Computed values

When Nd2Te3 in Pnma (on the r2SCAN+rVV10 structure) is calculated with HISS (remark: 4f levels left out), the computed band gap is 0.55 eV. When Nd2Te3 (phase not stated) is measured, the band gap is 0.8 eV. When HgSO<sub>4</sub> in Pmn2<sub>1</sub>, orthorhombic is calculated with PBE0, the computed band gap is 3.97 eV. In the lab, it shows a band gap of 4.13 eV (298 K, UV-Vis-NIR transmittance). When BaTi<sub>4</sub>O<sub>9</sub> in Pmmn, orthorhombic is calculated with r2SCANh, the computed band gap is 4.15 eV. Measurements on it find a band gap of 3.7 eV. When delafossite AgInO2 in R-3m is calculated with B3LYP, the computed band gap is 1.91 eV. Experimentally, it has an optical gap of 1.9 eV (optical onset). We ran vdW-DF2 on CsDyZnTe<sub>3</sub> in Cmcm, orthorhombic (remark: 4f levels left out) and found that its computed band gap is 1.27 eV. Experimentally, it has a band gap of 2.12 eV (approximate value). When Cs<sub>2</sub>CdGe<sub>3</sub>Se<sub>8</sub> in P2<sub>1</sub>2<sub>1</sub>2<sub>1</sub>, orthorhombic (structure relaxed with r2SCAN+rVV10) is calculated with B3LYP (remark: it relaxed far from the starting structure), the computed band gap is 2.69 eV. In experiments on Cs2CdGe3Se8 (P212121), the band gap is 2.49 eV (orthorhombic). We ran r2SCAN+rVV10 on orthorhombic Al<sub>2</sub>W<sub>3</sub>O<sub>12</sub> and found that its computed band gap is 5.04 eV. We ran SCAN on TbScO<sub>3</sub> in Pnma, orthorhombic (remark: 4f levels left out) and found that its computed band gap is 5.11 eV. Experiment gives TbScO3 (Pnma) an optical gap of 5.61 eV (extrapolated as a direct edge, at an unstated temperature, by spectroscopic ellipsometry, on a film). We ran r2SCAN-L on NdB<sub>6</sub> in Pm-3m, cubic (remark: 4f levels left out) and found that its computed band gap is 0.00 eV. We ran vdW-DF3-opt2 on MgIn<sub>2</sub>S<sub>4</sub> in Imma, orthorhombic and found that its computed band gap is 0.92 eV. We ran LAK on Na<sub>2</sub>Ga<sub>2</sub>GeS<sub>6</sub> in Fdd2, orthorhombic and found that its computed band gap is 3.40 eV. In the lab, it shows a band gap of 3.1 eV. When c-BAs is calculated with B3LYP, the computed band gap is 2.49 eV. Measurements on BAs (F-43m) find a band gap of 1.82 eV (zincblende). We ran r2SCAN on CaAl4O7 in C2/c and found that its computed band gap is 4.77 eV. We ran HSEsol on zinc-blende CdSe in F-43m, cubic and found that its computed band gap is 1.41 eV. In the lab, it shows a band gap of 1.7 eV (zincblende, 300 K). We ran HSE06 on villiaumite (NaF) and found that its computed band gap is 8.42 eV. Experimentally, NaF (Fm-3m) has a band gap of 11.5 eV (approximate value). We ran B3LYP on RbBa2P5O15 in Pc and found that its computed band gap is 7.27 eV. When trigonal Se in P3221 is calculated with HSEsol, the computed band gap is 1.71 eV. Measurements on it find a band gap of 1.8 eV (hexagonal selenium, quoted experimental value). When Na<sub>2</sub>ZnSn<sub>2</sub>S<sub>6</sub> in Fdd2, orthorhombic (structure relaxed with r2SCAN+rVV10) is calculated with evGW0, the computed band gap is 3.63 eV. In experiments on Na2ZnSn2S6 (Fdd2), the band gap is 2.71 eV (orthorhombic). We ran PBE0 on mullite-type Bi<sub>2</sub>Fe<sub>4</sub>O<sub>9</sub> and found that its computed band gap is 4.36 eV. As measured, it has a band gap of 2.1 eV (approximate value). When Ag2PdO2 in Immm (on the r2SCAN structure) is calculated with CAM-B3LYP, the computed band gap is 4.14 eV. We ran HSEsol on antifluorite Rb<sub>2</sub>S in Fm-3m, cubic and found that its computed band gap is 2.93 eV. When NaGe<sub>3</sub>P<sub>3</sub> in Pmc2<sub>1</sub>, orthorhombic (geometry optimized with r2SCAN) is calculated with HSE06, the computed band gap is 1.80 eV. Experimentally, NaGe3P3 (Pmc21) has a band gap of 2.06 eV (powder, diffuse reflectance). We ran HSE06 on vacancy-ordered double perovskite Cs<sub>2</sub>TeI<sub>6</sub> (structure relaxed with r2SCAN+rVV10) and found that its computed band gap is 1.77 eV. Experiment gives it an optical gap of 1.5 eV (powder, 300 K, UV-visible absorption onset). When wurtzite AlN in P63mc (on the r2SCAN structure) is calculated with PBEsol with ACBN0's U's, the computed band gap is 6.52 eV. Measurements on it find a band gap of 6.05 eV (2H, direct).